Computed values

formula, symmetry, system, theory, remark, result, experiment
Mn3Si, Pm-3n, -, PET-OMat-S (machine-learned potential), without LO-TO splitting, top optical phonon 389 cm⁻¹, -
GaCuAgY, F-43m, -, DFT (PBEsol), -, lowest optical phonon at the zone centre (negative if imaginary) 95.82 cm⁻¹, -
WInLaO6, P312, -, HSE06 hybrid DFT, -, volume 14.3 Å³ per atom, -
Co5Zr, F-43m, -, mBEEF, -, energy of formation -0.22 eV per atom, -
CdSrS2O8, R-3, -, DFT (PBEsol), -, bulk modulus 62 GPa, -
SnZr4Te10, C2/m, -, r²SCAN+D3(BJ), -, calculated band gap 0.00 eV, -
La4Ge2SSe, Imma, "Imma site ordering, fraction of unlike pairs = 62%", r2SCAN meta-GGA, -, energy relative to the P2/m order -7.193 meV/atom, -
Al4CO4, Cmc21, +1% uniaxial deformation along [100], HSE06 hybrid DFT, -, "calculated smallest direct gap 5.282 eV; median energy of the optical transitions 10.86 eV; energy relative to the unstrained cell 0.858 meV/atom; uniaxial stress, positive in tension 2.305 GPa", -
C14H14N4O4, P-1, under biaxial strain of +3% in the (100) plane, HSE06+D3, -, calculated smallest direct gap 3.245 eV, -
VTa7, Pmmm, "(100) biaxial strain, ε∥ = +1.6%, ε⊥ = 0", DFT (PBEsol), -, "density of states within about 0.2 eV of the Fermi level 1.443 states/eV per atom; energy relative to the unstrained cell 11.35 meV/atom; mean in-plane stress, positive in tension 6.615 GPa", -
Sn2S3, R-3m, -, DFT-LDA, doubtful: it includes the strain energy of another functional's geometry, energy of formation -0.50 eV per atom, Sn2S3 (Pnma): formation enthalpy = -263.59 kJ/mol (298 K)
Ga7AlN8, Cm, at 8 GPa, SevenNet-l3i5 (machine-learned potential), -, volume 11.1 Å³ per atom, -
WV2S4Se2, P3m1, -, r²SCAN+rVV10, -, net moment 0.22 μB per atom, -
Cu7S5SeTe, R3m, P = 3 GPa, r2SCAN meta-GGA, -, change in volume -3.381 %, -
C2H7N3O2, P-1, -, rVV10, -, volume 7.8 Å³ per atom, "volume = 7.98 Å³/atom (293 K, diffraction)"
PbZnTe2, R3m, -1% biaxial strain in the (0001) plane, rVV10, without LO-TO splitting, top optical phonon 193 cm⁻¹, -
MoRu3Co2, P-6m2, -, DFT (PBEsol), -, density of states within about 0.2 eV of the Fermi level 1.089 states/eV per atom; spin polarisation near the Fermi level -0.63 %; largest spin moment on one atom 1.040 μB; magnetocrystalline anisotropy (positive for an easy axis) 0.009 meV/atom; magnetocrystalline anisotropy per volume (positive for an easy axis) 0.110 MJ/m³; orbital moment of the most magnetic element 0.057 μB, -
YNa2AsO4, P2/m, -, r2SCAN meta-GGA, -, lattice constant a 5.693 Å; lattice constant b 3.318 Å; lattice constant c 5.775 Å; density 4.410 g/cm³; mean distance to the nearest neighbour 2.275 Å; β of the conventional cell 109.1 °, -
Ni2TaZn, P4/mmm, -, mBEEF, -, density of states within about 0.2 eV of the Fermi level 0.575 states/eV per atom, -
Pt2TaS2Se4, P3m1, -1% uniaxial deformation along [11-20], HSE06+D3(BJ), -, calculated band gap 0.00 eV, -
AlGaInScSe6, R3, -, HSE06 hybrid DFT, -, volume 24.4 Å³ per atom, -
Zr4O2SbS, P-6m2, +0.75% shear strain between [0001] and [1-100], v2-sregTM, -, density of states within about 0.2 eV of the Fermi level 0.501 states/eV per atom, -
CuS2O7, P-1, P = 3 GPa, DFT (PBEsol), -, calculated band gap 0.26 eV, -
CdNa2GeS4, I-42m, -, DFT (PBEsol), -, mean electron mass 0.25 electron masses, -
UNiP2, P4/nmm, -, DFT (PBEsol), -, volume 15.3 Å³ per atom, -
AgTeO3, P21/m, -, GW (G0W0@PBEsol), -, calculated smallest direct gap 2.549 eV, -
Pb4SSe2Te, F222, "(110) biaxial strain, ε∥ = +3%, ε⊥ = 0", DFT (PBEsol), doubtful: it relaxed to a cell whose proportions differ from the given one's by over 8%, "energy relative to the unstrained cell 18.15 meV/atom; mean in-plane stress, positive in tension 3.145 GPa", -
Bi2SnHf6, P-6, -, r2SCAN meta-GGA, -, volume 22.8 Å³ per atom, -
BiScO4, Cmmm, under biaxial strain of +0.5% in the (010) plane, evGW0@r²SCAN, -, calculated band gap 1.97 eV, -
Rb2PdPtO4, Amm2, +2.4% biaxial strain in the (100) plane, DFT-LDA, -, "density of states within about 0.2 eV of the Fermi level 0.793 states/eV per atom; energy relative to the unstrained cell 4.901 meV/atom; mean in-plane stress, positive in tension 1.614 GPa", -
Ga2Pt4ZrMg, Amm2, under biaxial strain of +1% in the (001) plane, r2SCAN meta-GGA, -, calculated band gap 0.00 eV, -
Bi2SbTe4, Imma, -, DFT (PBEsol), -, density of states within about 0.4 eV of the Fermi level 0.371 states/eV per atom, -